DFT results

Q: What does r2SCAN, of the electrons alone, at long wavelengths give for Al₂ZnSiP₄ (Pmn2₁)?
A: The birefringence magnitude is 0.051 and the index of refraction is 2.884.

Task: estimate the DFT-r2SCAN result for NbLuN₂ (P6₃/mmc).
Answer: dω/dP of the highest-frequency Γ-point mode 3.29 cm⁻¹ per GPa, Gruneisen parameter of the highest-frequency Gamma-point phonon 1.27, pressure derivative of the highest Raman-active phonon frequency 3.29 cm⁻¹ per GPa, minimum Grüneisen parameter of zone-center modes above 50 cm⁻¹ 1.15, bulk modulus under hydrostatic pressure 261 GPa and maximum phonon frequency ω_max at the Gamma point (no NAC) 673 cm⁻¹

Task: estimate the r2SCAN+rVV10 result for Pd₂CaAs₂ (I4/mmm).
Answer: principal component of the electric field gradient at the arsenic nucleus 11.85 10²¹ V/m², ηQ(As) 0.00, As-75 NQR line position 44.5 MHz and ⁷⁵As quadrupolar coupling constant CQ 89.1 MHz

Q: What does anisotropic Eliashberg theory in PBEsol give for MoLiSiAs (P4/nmm)?
A: The Tc (aniso. Eliashberg) is 0.0 K.

Q: What does r2SCAN+D4 give for Li2Se (Pnma)?
A: The net spin moment is 0.00 μ_B/atom.

Task: estimate the a calculation of effective masses (r2SCAN on HSE06's structure, without spin-orbit coupling) result for CuYAsI (P3̄m1).
Answer: average hole effective mass 1.72 mₑ, electron DOS mass 3.39 mₑ, minimum directional electron effective mass 0.62 mₑ, energy separation to the next conduction band at the CBM 0.63 eV, hole density-of-states effective mass 4.06 mₑ and lowest hole effective mass in any crystal direction 1.28 mₑ

Q: What does r2SCAN, of the electrons alone, at long wavelengths give for Ca3PN (R-3c)?
A: The birefringence magnitude is 0.013 and the index of refraction is 2.612.

Q: What does r2SCAN+rVV10 give for Tl2Te3 (C2/c)?
A: The atomic volume is 33.4 A^3/atom.
In the lab, Tl2Te3 (Cc) shows a volume of 32.91 Å³/atom (diffraction).